First-principles data

crystal & functional & maximum on-site magnetic moment [Bohr magnetons] & saturation magnetic polarisation J_s [T] & energy gain of the FM state over the most stable alternative spin configuration [meV per magnetic atom] & experiment \\
\hline
orthorhombic LuFeO3 & r2SCAN+U & 3.93 & 0.00 & -197 & saturation magnetisation = 0.0119 T (orthorhombically distorted perovskite); LuFeO3 (P63cm): ordered moment = 2.84 μB (for Fe, at 6 K, by neutron diffraction, on a bulk sol-gel sample) \\